Computed values

We ran rigid-ion Morse (force field) on Sn2GeSiO8 (No. 35) (+1% biaxial strain parallel to (001)) and found that its energy relative to the unstrained structure is 2.916 meV atom⁻¹ and its half-trace of the in-plane stress tensor (compression negative) is 4.412 GPa.

When Ba2TiPbO6 (Amm2) is calculated with TPSS (remark: doubtful: it includes the strain energy of another functional's geometry), the ΔHf is -2.46 eV/atom.

We ran DFT-PBE on HfTiNbN3 (No. 44) (sheared by +4.5% between the [010] and [100] axes) and found that its D(E) averaged from about 0.2 eV below to about 0.2 eV above EF is 0.362 states/eV per atom.

When Ti2TaNbN4 (No. 10) (sheared by +1.2% between the [001] and [010] axes) is calculated with DFT (LDA), the D(E) averaged from about 0.2 eV below to about 0.2 eV above EF is 0.437 states/eV per atom.

We ran PBE+D3(BJ) on InSbSe2Te (R3m) and found that its lowest zone-centre optic mode frequency (negative when imaginary) is 47.79 cm-1.

When TiHf2NbO8 (No. 35) is calculated with PET-OMat-S (machine-learned potential), the polycrystalline shear modulus in the Voigt-Reuss-Hill approximation is 96.00 GPa, the Young's modulus (Voigt–Reuss–Hill average) is 249.7 GPa, the VRH Poisson's ratio is 0.301, the longitudinal sound velocity vl (polycrystalline) is 6.867 km/s, the vt (polycrystal) is 3.666 km/s and the Debye temperature ΘD from the average sound velocity is 530.7 K.

We ran DFT-PBE on Lu2Cr4Si3P2 (No. 72) and found that its largest atomic spin magnetic moment is 0.750 μB.

We ran DFT (r2SCAN) on InAl2GaAs3Sb (Cm) (Cm order with 54% unlike pairs) and found that its a is 13.87 Å, its lattice parameter b is 4.169 Å, its unit-cell edge length c is 7.224 Å, its ρ_calc is 4.721 g/cc and its mean distance to the closest neighbouring atom is 2.500 Å.

When Si is calculated with PW91, the polycrystalline shear modulus in the Voigt-Reuss-Hill approximation is 62.72 GPa, the Young's modulus (Voigt–Reuss–Hill average) is 152.3 GPa, the elastic tensor component C11 is 153.4 GPa, the elastic tensor component C12 is 56.66 GPa and the elastic tensor component C44 is 74.63 GPa. Experiment gives it a shear modulus of 66.6 GPa (isotropic aggregate from single-crystal elastic data), a Young's modulus of 165 GPa (bulk), a C11 of 165.77 GPa (diamond, 298 K, p-type, 410 ohm cm, ultrasound), a C12 of 63.5 GPa (single crystal, fitted to measured unstressed surface wave velocities, acoustic microscopy SAW velocities) and a C44 of 80.36 GPa.

When InAl2Sb3 (No. 156) (P = 3 GPa) is calculated with DFT (LDA), the conduction-band effective mass is 0.16 m_0.

When BaSrScTaO6 (No. 129) is calculated with DFT-PBEsol, the calculated band gap is 3.15 eV.

We ran MACE-MPA-0 (machine-learned potential) on BaSr2Hf3O9 (No. 65) and found that its lowest zone-centre optic mode frequency (negative when imaginary) is -68.66 cm-1.

When Pb2ZrTiO6 (No. 99) is calculated with DFT-PBE (remark: doubtful), the conduction-band effective mass is 0.91 m_0.

When HfWMo2N4 (No. 10) (P = 6 GPa) is calculated with revPBE, the V/N is 10.5 Å3/atom.

When Cs2HgSe2 (No. 55) is calculated with HSE06@PBE, the calculated band gap is 2.80 eV. Experimentally, Cs2HgSe2 (Pbam) has an optical gap of 2.9 eV (powder, diffuse reflectance onset).

When SiC (No. 194) is calculated with DFT-PBE, the D(E) averaged from about 0.2 eV below to about 0.2 eV above EF is 0.117 states/eV per atom and the ΔE relative to R3m is 786.2 meV atom⁻¹.

When cubic Cs3Sb (No. 225) is calculated with HSE03, the calculated direct band gap is 1.387 eV. Experiment gives Cs3Sb (alloy, Fd-3m) a band gap of 1.6 eV (300 K).

When Sc4AlN5 (No. 166) is calculated with BLYP, the ΔHf is -2.02 eV/atom.

We ran PBE+U on NaAgFe2O3 (No. 19) and found that its largest atomic spin magnetic moment is 3.680 μB.

When GePb2C2 (No. 160) (P = 6 GPa) is calculated with rVV10, the a is 3.766 Å, the unit-cell edge length c is 49.29 Å, the ρ_calc is 8.408 g/cc, the mean distance to the closest neighbouring atom is 2.073 Å, the shortest Ge–X distance (X in the first shell) is 1.948 Å and the largest Ge–ligand distance in the first coordination shell is 2.412 Å.

When BaPbZr2O6 (No. 121) is calculated with HSE06@PBE, the calculated direct band gap is 4.764 eV.

We ran r2SCAN+rVV10 on ZnSnSeTe (No. 187) (remark: doubtful: it includes the strain energy of another functional's geometry) and found that its ΔHf is -0.22 eV/atom.

We ran PBE+U on Mn3As4O6F6 (No. 217) and found that its V/N is 15.7 Å3/atom.

When Ba2H3NO6 (No. 189) ([0001] axis strained uniaxially by +2%) is calculated with PBE+D4, the V/N is 13.8 Å3/atom. In experiments on unstrained Ba2H3NO6 (P-62m), the volume is 13.09 Å³/atom (150 K, diffraction).

We ran DFT-PBEsol on Nb4VN5 (No. 187) (+2% biaxial strain parallel to (0001)) and found that its relative change in the (0001) interplanar spacing is -0.675 %.

We ran DFT-PBE on Sr5Sb3O12 (P-1) (-0.8% uniaxial strain along [010]) and found that its a is 5.916 Å, its lattice parameter b is 5.939 Å, its unit-cell edge length c is 8.405 Å, its ρ_calc is 5.597 g/cc, its mean distance to the closest neighbouring atom is 2.145 Å and its shortest Sr–X distance (X in the first shell) is 2.383 Å.

When CsTlHBr (No. 99) is calculated with DFT-PBE, the ρ_calc is 4.458 g/cc, the mean distance to the closest neighbouring atom is 2.780 Å, the a is 4.735 Å, the unit-cell edge length c is 6.948 Å and the mean distance between the H site and its first-shell neighbors is 2.173 Å.

When PtCoNi6 (No. 123) is calculated with SCAN, the magnetic moment per atom is 0.87 μ_B/atom.

We ran DFT-PBE on W (Im-3m) and found that its D(E) averaged from about 0.2 eV below to about 0.2 eV above EF is 0.447 states/eV per atom, its average Fermi velocity is 7.997 10⁵ m/s, its polycrystalline shear modulus in the Voigt-Reuss-Hill approximation is 149.8 GPa, its Young's modulus (Voigt–Reuss–Hill average) is 386.1 GPa, its elastic tensor component C11 is 513.5 GPa and its elastic tensor component C12 is 200.8 GPa. In the lab, it shows a shear modulus of 152 GPa (bcc), a Young's modulus of 410 GPa (wire), a C11 of 501 GPa (bcc, single crystal, 298 K) and a C12 of 198 GPa (bcc, single crystal, 298 K).

When ErNi4Ag (F-43m) (-1.5% biaxial strain in the (001) plane, other dimensions held) is calculated with DFT-PBEsol, the mean distance to the closest neighbouring atom is 2.518 Å, the shortest Ag–X distance (X in the first shell) is 2.801 Å and the largest Ag–ligand distance in the first coordination shell is 2.938 Å.

We ran DFT-PBEsol on Ni7Si4 (No. 187) (-1.5% biaxial strain parallel to (0001)) and found that its V/N is 10.9 Å3/atom.

When HfTa2C3 (No. 71) is calculated with DFT (LDA), the ΔHf is -0.83 eV/atom.